Simulation summary

B2 NiZn | SevenNet-l3i5 (machine-learned potential) | volume: 12.0 Å^3/atom [experiment: volume = 12.30 Å³/atom (diffraction)]
MnFeCo3Ni3 (P-4m2), at 6 GPa | MACE-MPA-0 (machine-learned potential) | volume: 11.0 Å^3/atom
Ni2PtPd (C2/m) | GGA-PBEsol | volume: 12.8 Å^3/atom
W4C3 (R-3m) | GGA-PBEsol | volume: 11.2 Å^3/atom